DFT results

| crystal | symmetry | expt. | theory | remark | result |
|---|---|---|---|---|---|
| hexagonal Ge3Sb2O9 | P63/m | - | GW (G0W0 from r2SCAN) | - | calculated E_g^dir 5.87 eV; Z_VBM 0.79; spectral weight of the quasiparticle peak at the CBM 0.83; calculated SOC-corrected band gap 5.53 eV; calculated spin-orbit-corrected direct band-gap energy 5.85 eV |
| orthorhombic Ge3Te2Se | Pmmn | - | hybrid DFT (HSE06) | - | calculated E_g^dir 0.60 eV; calculated SOC-corrected band gap 0.42 eV; calculated spin-orbit-corrected direct band-gap energy 0.50 eV |
| C16H14CdN6S4 | P-1 | - | hybrid DFT (HSE06) | - | calculated E_g^dir 3.41 eV; calculated SOC-corrected band gap 3.37 eV |
| tetragonal BeCa2Ge2O7 | P-421m | - | DFT (r2SCAN) | - | calculated E_g^dir 4.64 eV |
| PtAuF6 | P-1 | - | hybrid DFT (HSE06) | - | calculated E_g^dir 2.39 eV; calculated SOC-corrected band gap 2.30 eV |
| monoclinic Al2NiO4 | Cm | - | hybrid DFT (HSE06) | - | calculated E_g^dir 4.23 eV |
| C16H22Br2N2 | P-1 | - | hybrid DFT (HSE06) | - | calculated E_g^dir 3.51 eV; calculated SOC-corrected band gap 3.37 eV |
| monoclinic AlMnCl6 | C2 | - | hybrid DFT (HSE06) | - | calculated E_g^dir 1.54 eV |
| rhombohedral GdScB2O6 | R-3 | - | hybrid DFT (HSE06) | - | calculated E_g^dir 6.43 eV |
| C14H12BrNO2 | Pc | - | hybrid DFT (HSE06) | - | calculated E_g^dir 2.89 eV; calculated SOC-corrected band gap 2.89 eV |
| orthorhombic Fe2BaSe3 | Pmc21 | Fe2BaSe3 (Pnma): band gap 0.25 eV (single crystal, 300 K, optical conductivity onset from reflectivity) | hybrid DFT (HSE06) | - | calculated E_g^dir 2.02 eV |
| β-CrTl4I6 | - | - | hybrid DFT (HSE06) | - | calculated E_g^dir 2.47 eV; calculated SOC-corrected band gap 2.43 eV |
| Ta2Co2InSb | I-42d | - | hybrid DFT (HSE06) | - | calculated E_g^dir 1.18 eV; calculated SOC-corrected band gap 1.11 eV; calculated spin-orbit-corrected direct band-gap energy 1.11 eV |
| trigonal AlCaLiH6 | P-31c | - | DFT (r2SCAN) | - | calculated E_g^dir 3.41 eV |
| trigonal Ga2InRbCl8 | P-3 | - | r2SCAN+rVV10 | - | calculated E_g^dir 3.88 eV |
| monoclinic SmCeTl2S4 | P2/m | - | hybrid DFT (HSE06) | 4f levels left out | calculated E_g^dir 2.46 eV |
| Ba2N2I | C2/c | - | hybrid DFT (HSE06) | - | calculated E_g^dir 0.76 eV |
| Li2SeCl6 | R-3 | - | hybrid DFT (HSE06) | - | calculated E_g^dir 3.92 eV; calculated SOC-corrected band gap 3.72 eV; calculated spin-orbit-corrected direct band-gap energy 3.82 eV |
| triclinic Ba2CuAs2O8 | P-1 | - | hybrid DFT (HSE06) | - | calculated E_g^dir 4.18 eV |
| Cu2Mn(PO4)2 | P1 | - | r2SCAN+U | - | calculated E_g^dir 1.28 eV |
| cubic RuLi6H8 | Fm-3m | - | hybrid DFT (HSE06) | - | calculated E_g^dir 2.61 eV; calculated SOC-corrected band gap 2.61 eV |
| pyrochlore V2Y2O7 | - | - | GW (G0W0 from HSE06) | - | calculated E_g^dir 2.35 eV; calculated SOC-corrected band gap 2.17 eV; magnitude of the valence-band-edge exchange splitting 1.26 eV; CBM splitting between the two spin channels 0.75 eV; Z_VBM 0.74; spectral weight of the quasiparticle peak at the CBM 0.75 |
| rhombohedral ordered KHg0.5Cd0.5Br3 | R3 | - | hybrid DFT (HSE06) | - | calculated E_g^dir 1.77 eV; calculated SOC-corrected band gap 1.71 eV; calculated spin-orbit-corrected direct band-gap energy 1.71 eV |
| monoclinic C4H11N2O6P | P21 | - | hybrid DFT (HSE06) | - | calculated E_g^dir 6.59 eV; calculated SOC-corrected band gap 6.56 eV |